Benchmark for DyRh2Si2 (I4/mmm)

Lattice constant c
- calculated, PBEsol: 9.908 Å
- experiment: 9.9 Å

Lattice constant a
- calculated, PBEsol: 4.018 Å
- experiment: 4.022 Å